Compound & Symmetry & Case & Theory & Remark & Result & experiment \\
\hline
FeNiPt2 & P4/mmm & - & r2SCAN meta-GGA & - & bulk elastic modulus 232 GPa & - \\
PrMn2Si2 & I4/mmm & - & r2SCAN meta-GGA & 4f levels left out & calculated electronic band gap 0.00 eV & - \\
cubic antiperovskite Mg$_3$AsN & - & - & diffusion Monte Carlo on cohesion (with LDA's fixed nodes) & - & DMC cohesive energy 3.30 eV atom⁻¹ & - \\
CuSeS & P213 & - & r2SCAN+rVV10 & - & cell volume per atom 17.4 Å³ per atom & - \\
SbBO$_4$ & I$\bar{4}$ & - & r2SCAN meta-GGA & - & crystallographic density D$_x$ 4.13 g/cm3; energy of cohesion 5.08 eV atom⁻¹ & - \\
GeI$_2$ (germanium diiodide) & P6$_3$mc & - & HSE06 hybrid DFT & - & calculated electronic band gap 2.59 eV & GeI2 (P-3m1): band gap = 2.59 eV (optical measurement) \\
FeRuAl$_2$ & Fm$\bar{3}$m & without spin polarization & r2SCAN meta-GGA & - & crystallographic density D$_x$ 7.02 g/cm3; energy of cohesion 4.91 eV atom⁻¹; DOS(E$_F$) 1.114 per eV per atom & - \\
Ca$_3$(CN$_2$)Te$_2$ & C2/m & - & r2SCAN+rVV10 & - & formation enthalpy -1.44 eV atom⁻¹ & - \\
FeMoF$_6$ & R$\bar{3}$ & - & r2SCAN meta-GGA & - & κ (magnetic hardness, r2SCAN, self-consistent) 0.00; theoretical limit of the maximum energy product (self-consistent r2SCAN) 0 kJ/m³; magnetization μ_0M (r2SCAN) 0.22 T & - \\
L12 ScPt$_3$ & - & - & r2SCAN meta-GGA & - & bulk elastic modulus 219 GPa & - \\
FeMo(SO4)3 & R3 & - & r2SCAN meta-GGA & - & cell volume per atom 13.4 Å³ per atom & - \\
Cr$_3$O$_8$ & P$\bar{1}$ & element: Li & r2SCAN meta-GGA & - & mean binding energy of lithium atoms occupying interstitial voids 4.75 eV atom⁻¹; average Li insertion potential vs. Li metal 4.75 V; volume expansion upon Li insertion -7.2 %; energy above competing phases after full Li insertion -23 meV per atom; average Li intercalation voltage 4.75 V & - \\